{"compound": "Au2Pd4MnMgN2", "space_group": "I4/mmm", "method": "HISS", "remark": "not the ground state", "net spin moment [Bohr magnetons per atom]": 0.41}
{"compound": "CrO2", "space_group": "Fm-3m", "system": "in the WO2 lattice", "method": "DFT-LDA", "net spin moment [Bohr magnetons per atom]": 0.67, "lab value": "unstrained CrO2 (rutile, P42/mnm): saturation moment per atom 0.67 μB (0 K)"}
{"compound": "NiFe2W", "space_group": "P4/mmm", "system": "at 2.5 GPa", "method": "r2SCAN meta-GGA", "net spin moment [Bohr magnetons per atom]": 0.50}
{"compound": "OsCsF6", "space_group": "R-3m", "system": "in the FrOsF6 lattice", "method": "optB86b-vdW", "net spin moment [Bohr magnetons per atom]": 0.38}
{"compound": "D03 GaFe3", "space_group": "Fm-3m", "method": "HSE06 hybrid DFT", "net spin moment [Bohr magnetons per atom]": 2.21}
{"compound": "CuCo", "space_group": "P63/mmc", "method": "DFT (PBEsol)", "net spin moment [Bohr magnetons per atom]": 0.79}
{"compound": "Ni3Co", "space_group": "I4/mmm", "method": "optB86b-vdW", "net spin moment [Bohr magnetons per atom]": 0.86, "lab value": "Co0.25Ni0.75 (alloy, Fm-3m): saturation moment per atom 0.89 μB"}
{"compound": "NbCoMo4", "space_group": "Cmm2", "system": "on the lattice of NbWMo4", "method": "TPSS", "net spin moment [Bohr magnetons per atom]": 0.23}
{"compound": "Zr2Co2FeNi", "space_group": "C2/m", "system": "on the lattice of Zr2Co2NiPd", "method": "DFT-LDA", "net spin moment [Bohr magnetons per atom]": 0.39}
{"compound": "Co3Pt2", "space_group": "R-3m", "system": "in the Pt2Cu3 lattice", "method": "HISS", "net spin moment [Bohr magnetons per atom]": 1.34}
{"compound": "monoclinic wolframite-type CuWO4", "space_group": "P2/c", "system": "+2% biaxial strain in the (010) plane", "method": "vdW-DF-cx", "remark": "not the ground state; doubtful: the run may have ended in a false, metastable or unconverged electronic or spin state", "net spin moment [Bohr magnetons per atom]": 0.00}
{"compound": "FeNaCs2Cl6 double perovskite", "space_group": "Fm-3m", "system": "+1.5% shear, axes [001] and [110]", "method": "r2SCAN meta-GGA", "net spin moment [Bohr magnetons per atom]": 0.50}
{"compound": "ZnPt2Ni", "space_group": "P4/mmm", "method": "DFT (PBEsol)", "net spin moment [Bohr magnetons per atom]": 0.09}
{"compound": "SnCuO3", "space_group": "Pnma", "method": "LDA+U", "net spin moment [Bohr magnetons per atom]": 0.21}
{"compound": "AlNi7", "space_group": "I4/mmm", "system": "+1.5% biaxial strain parallel to (100)", "method": "HSE06 hybrid DFT", "net spin moment [Bohr magnetons per atom]": 0.63}
{"compound": "Al4Co4TiTa", "space_group": "Cmmm", "method": "rev-vdW-DF2", "net spin moment [Bohr magnetons per atom]": 0.53}
{"compound": "CrTi2N", "space_group": "P-3m1", "method": "PBEsol+SOC", "net spin moment [Bohr magnetons per atom]": 0.00}
{"compound": "VSeBr", "space_group": "P21/m", "method": "HSE06+D3(BJ)", "net spin moment [Bohr magnetons per atom]": 0.67}
{"compound": "R-phase FeBiO3", "system": "-0.5% [0001] uniaxial strain", "method": "DFT (PBEsol)", "net spin moment [Bohr magnetons per atom]": 0.00, "lab value": "FeBiO3 (perovskite): saturation moment per atom 0.01 μB (in a saturating field, 5 K, weak ferromagnetism of canted antiferromagnet, epitaxial film, SQUID magnetometry)"}
{"compound": "Mn3Mg3Se4Te2", "space_group": "P3m1", "method": "DFT-LDA", "remark": "not the ground state", "net spin moment [Bohr magnetons per atom]": 1.23}
{"compound": "TaFeTe3", "space_group": "P21/m", "method": "rVV10", "net spin moment [Bohr magnetons per atom]": 0.38}
{"compound": "ordered VI0.75Br1.25", "space_group": "Cm", "method": "LDA+U", "remark": "not the ground state", "net spin moment [Bohr magnetons per atom]": 1.00}
{"compound": "FeCo2Si", "space_group": "Fm-3m", "system": "ε_biax = +2.25% in the (001) plane, all other strains zero", "method": "HSE06 hybrid DFT", "net spin moment [Bohr magnetons per atom]": 1.50, "lab value": "unstrained FeCo2Si (L2_1 Heusler, Fm-3m): saturation moment per atom 1.492 μB (5 K, SQUID magnetometry)"}
{"compound": "MnFe2Ga3", "space_group": "Cmmm", "method": "HSE03", "net spin moment [Bohr magnetons per atom]": 1.48}
{"compound": "corundum V2O3", "space_group": "R-3c", "system": "-2% biaxial strain parallel to (11-20)", "method": "HSE06 hybrid DFT", "remark": "doubtful: it relaxed to a cell whose proportions differ from the given one's by over 8%", "net spin moment [Bohr magnetons per atom]": 0.80}
{"compound": "VCl3", "space_group": "R-3c", "method": "SCAN", "net spin moment [Bohr magnetons per atom]": 0.50}
{"compound": "Mn3Co4Sn", "space_group": "I4/mmm", "method": "DFT (PBEsol)", "net spin moment [Bohr magnetons per atom]": 1.62}
{"compound": "CoY6O12", "space_group": "R-3", "system": "in the Sc6CoO12 lattice", "method": "DFT (PBEsol)", "net spin moment [Bohr magnetons per atom]": 0.16}
{"compound": "FeCN2", "space_group": "R-3m", "method": "AM05", "net spin moment [Bohr magnetons per atom]": 0.00}
{"compound": "HfV2O4", "space_group": "Imma", "method": "optPBE-vdW", "net spin moment [Bohr magnetons per atom]": 0.00}
{"compound": "Pb2Fe2OS2F2", "space_group": "I4/mmm", "method": "HISS", "net spin moment [Bohr magnetons per atom]": 0.89}
{"compound": "AuCuDy2", "space_group": "Fm-3m", "method": "r2SCAN meta-GGA", "net spin moment [Bohr magnetons per atom]": 2.42}